First-principles data

DFT-HSE06 run on LaTaNbPt2 (I-4m2) finished: V/N = 21.4 A^3/atom
DFT-HSE06 run on MgSr (Pm-3m, #221) finished: V/N = 37.5 A^3/atom
HISS run on Pb2Si2CGe3 (Cm, #8) finished: V/N = 22.1 A^3/atom
TM run on AlIn3Sb4 (P-43m, #215) finished: calculated band gap = 0.40 eV
PET-OMAD-S (machine-learned potential) run on In2Al2AsBi3 (P3m1, #156) finished: second-order elastic constant C44 = 12.71 GPa, VRH Poisson's ratio = 0.329, v_L (polycrystal) = 3.163 km/s, transverse acoustic velocity v_T in polycrystalline form = 1.596 km/s, θ_D from the mean sound velocity = 167.2 K
HSE12s run on MgZnO2 (I41/amd) finished: calculated band gap = 4.16 eV [experimental value: MgZnO2 (alloy, P63mc): band gap = 4.5 eV (film)]
r2SCAN+D3(BJ) run on ScHBrI (P63mc) finished: hole conductivity effective mass (directional harmonic mean) = 0.831 m0
vdW-DF2 run on Na3VS2Se2 (Cmm2) finished: calculated band gap = 1.49 eV
DFT-HSE06 run on Al3PSb2 (P3m1, #156) finished: calculated band gap = 0.92 eV
DFT (LDA) run on Hg3CdO4 (Pm, #6), (010) plane strained biaxially by -2% finished: strain energy = 6.728 meV/atom, direction-averaged in-plane stress σ_ip (positive for tension) = -3.879 GPa
DFT-r2SCAN run on Sn3Cu2La (P6/mmm, #191) finished: E_f = -0.20 eV per atom
DFT-r2SCAN run on Hg2OTe (Cm, #8) finished: average bond length from Te to its 4 closest atoms = 2.822 Å
PET-OMAD-S (machine-learned potential) run on Pd (R-3m) finished: V/N = 14.6 A^3/atom [experimental value: Pd (Fm-3m): volume = 14.71 Å³/atom (diffraction)]
PET-MAD-S 1.6 (machine-learned potential) run on HgCd7Te8 (P3m1, #156) finished: second-order elastic constant C44 = 11.08 GPa, VRH Poisson's ratio = 0.342, v_L (polycrystal) = 3.083 km/s, transverse acoustic velocity v_T in polycrystalline form = 1.509 km/s, θ_D from the mean sound velocity = 153.9 K
DFT-PBEsol run on AlPd2Ta (P4/mmm, #123) finished: lowest optical-branch frequency at the BZ center (negative for an imaginary mode) = 116.9 cm⁻¹
DFT-PBEsol run on NiSnF6 (R-3) (remark: without LO-TO splitting) finished: highest optical phonon frequency at Γ = 575 cm⁻¹
GW (G0W0 from HSE06) run on AlN (F-43m) finished: calculated smallest valence-to-conduction band gap at the same k-point = 6.489 eV [experimental value: AlN (F-43m): smallest direct gap = 5.93 eV (film, spectroscopic ellipsometry)]
GW (G0W0 from HSE06) run on Zn3Mg3S4Se2 (P4mm, #99), at the lattice parameters of Mg3Cd3S4Se2 finished: calculated band gap = 1.59 eV
r2SCAN+rVV10 run on Ni2HfSi2 (I4/mmm, #139) finished: DOS near E_F (about ±0.2 eV) = 0.496 states/eV per atom
optB88-vdW run on MnYSi (P4/nmm, #129) finished: net magnetization = 0.62 μB/atom
DFT-HSE06 run on PbPd2Mn (Fm-3m, #225) finished: V/N = 17.5 A^3/atom
DFT-HSE06 run on ScSbF6 (C2/m), on the lattice of InSbF6 finished: calculated band gap = 5.64 eV
r2SCAN+SOC run on Ga2GeS (R-3m, #166), at the lattice parameters of Sc2GeS finished: DOS near E_F (about ±0.2 eV) = 0.438 states/eV per atom, average band velocity magnitude at E_F = 7.865 10⁵ m/s
DFT (LDA) run on InNa2SbI5Br (P1, #1) finished: mixing energy relative to Na2InSbI6 and Na2InSbBr6 in the R3 structure = 2.922 meV/atom